DFT results

1. CBr3F [Pnma], at 4.5 GPa: PET-OMAD-S+D3(BJ) (machine-learned potential) average volume per atom 19.6 Å^3/atom
2. triclinic Cl6 Li2 Mn1 Pb1 [P-1], spins up-up-down: HSE06 computed band-gap energy 4.50 eV
3. orthorhombic Ir1 Pb1 [Cmcm]: PET-OMAD-S (machine-learned potential) average volume per atom 20.8 Å^3/atom; vs observed: Ir1 Pb1 (P63/mmc): volume 19.21 Å³/atom (diffraction)
4. monoclinic Pd5 Ru1 [C2/m], -0.8% uniaxial strain along [100]: r2SCAN first-shell Pd bond distance (max.) 2.792 Å, average lateral strain 0.276 %
5. PCl5 [P4/nmm]: r²SCAN+D3(BJ) ΔHf -0.73 eV/atom; vs observed: PCl5 (P4/n): formation enthalpy -106 kcal/mol (relative to white phosphorus)
6. K3BrI2 [Imm2]: HSE06 computed band-gap energy 4.82 eV
7. cubic Te1 Ti3 [Pm-3n]: HSE06 (remark: without LO-TO splitting) highest Γ-point phonon frequency 330 cm⁻¹
8. orthorhombic C2 Nb2 Zr1 [Immm]: HSE06 (remark: without LO-TO splitting) highest Γ-point phonon frequency 631 cm⁻¹
9. trigonal Al1 Cr2 [P-3m1], spins parallel: HSE06 net magnetization 0.00 μB/atom
10. Ga2AlAsN2 [C2221]: PBEsol (remark: doubtful) static relative permittivity 14.3
11. orthorhombic Hf4 Mo1 N6 Nb1 [Amm2]: r2SCAN computed band-gap energy 0.00 eV
12. monoclinic H2 N1 Tl1 [P21/m], +1.5% biaxial strain in the (001) plane: rev-vdW-DF2 (remark: doubtful: a label or description may not fit the structure that was computed) average volume per atom 14.1 Å^3/atom
13. tetragonal Al1 Cu1 Mo1 Ni1 [P4mm], +2% biaxial strain in the (100) plane, other dimensions held: r2SCAN D(E) averaged from about 0.2 eV below to about 0.2 eV above EF 0.509 states/eV per atom, Fermi-surface average of vF 4.748 10⁵ m/s
14. tetragonal Ge1 Pb4 Se5 [I4]: PET-MAD-S 1.6 (machine-learned potential) (remark: without LO-TO splitting) highest Γ-point phonon frequency 173 cm⁻¹
15. rhombohedral F6 In1 Ir1 [R-3m]: PBEsol me* 1.23 m_0
16. PbIn2SnO6 [R-3]: PBEsol static relative permittivity 19.2
17. monoclinic Fe2 Mn2 Ni1 Pd1 Pt2 [C2/m]: r2SCAN D(E) averaged from about 0.2 eV below to about 0.2 eV above EF 0.488 states/eV per atom, spin polarization near the Fermi level -48.41 %, GH 70.84 GPa, VRH Young's modulus 187.5 GPa, maximum local spin moment 4.023 Bohr magnetons, Poisson's ratio νH in the Hill approximation 0.324
18. IrPtNi2Al4 [I4mm], +3% uniaxial strain along [110]: r2SCAN length of lattice vector a 4.110 Å, cell length c 12.34 Å, crystallographic density Dx 9.769 g cm⁻³, mean nearest-neighbour distance 2.540 Å, minimum distance from Ir to its nearest neighbors 2.537 Å, first-shell Ir bond distance (max.) 3.099 Å
19. C15H26O3S [P1], at 1.5 GPa: rVV10 length of lattice vector a 5.133 Å, b-axis lattice constant 6.266 Å, cell length c 11.54 Å, crystallographic density Dx 1.440 g cm⁻³, mean nearest-neighbour distance 1.125 Å, minimum distance from O to its nearest neighbors 0.987 Å
20. trigonal Al2 Hf6 O1 [P-3m1]: r2SCAN average volume per atom 18.3 Å^3/atom
21. orthorhombic Cl [Cmce], at 3 GPa: QSGW computed band-gap energy 6.39 eV
22. tetragonal Ca2 Ge3 Mg1 Pt4 [P-4m2], -1% biaxial strain in the (110) plane: r²SCAN+SOC D(E) averaged from about 0.2 eV below to about 0.2 eV above EF 0.502 states/eV per atom
23. cubic Au3 Cr1 [Pm-3m], -1% biaxial strain in the (001) plane: PBEsol total energy per atom referenced to zero strain 1.218 meV atom⁻¹, average in-plane stress (σxx + σyy)/2 (tensile > 0) -1.110 GPa
24. orthorhombic Ag1 Co1 Cu4 Sn2 [Pmm2]: r2SCAN (remark: doubtful: the cells may be in different spin or electronic states, so their differences needn't come from the stated change) D(E) averaged from about 0.2 eV below to about 0.2 eV above EF 0.474 states/eV per atom, spin polarization near the Fermi level -45.13 %, maximum local spin moment 1.660 Bohr magnetons
25. rhombohedral As7 Ga6 In1 [R3m]: MACE-MPA-0 (machine-learned potential) ΔHf -0.32 eV/atom
26. tetragonal As2 Ba1 Co6 [P4/mmm], +0.8% biaxial strain in the (001) plane: PBEsol length of lattice vector a 3.719 Å, cell length c 9.698 Å, crystallographic density Dx 7.935 g cm⁻³, mean nearest-neighbour distance 2.440 Å, minimum distance from As to its nearest neighbors 2.312 Å, first-shell As bond distance (max.) 2.312 Å
27. orthorhombic As3 B2 In2 Sb1 [Fmm2], at 2 GPa: r2SCAN first-shell B bond distance (max.) 2.352 Å, volume change -2.470 %
28. Ga3Al2N4P [Cm]: SevenNet-0 (machine-learned potential) GH 61.48 GPa, VRH Young's modulus 159.0 GPa, Poisson's ratio νH in the Hill approximation 0.293, Vickers hardness predicted by an empirical model 9.284 GPa, longitudinal wave speed cL in a polycrystal 6.797 km/s, polycrystalline shear wave velocity 3.679 km/s
29. monoclinic Au1 Cl3 [P21/c], +4.5% shear strain between [001] and [010]: HSE06+D3(BJ) computed band-gap energy 2.37 eV
30. FeCoPd4Pt10 [C2/m]: r2SCAN average volume per atom 15.2 Å^3/atom
31. orthorhombic ordered Sn0.25Si0.75O2 [Immm]: MACE-MPA-0 (machine-learned potential) average volume per atom 9.2 Å^3/atom
32. monoclinic Ge2 Mn1 Ni1 Sr1 [C2]: r2SCAN average volume per atom 19.1 Å^3/atom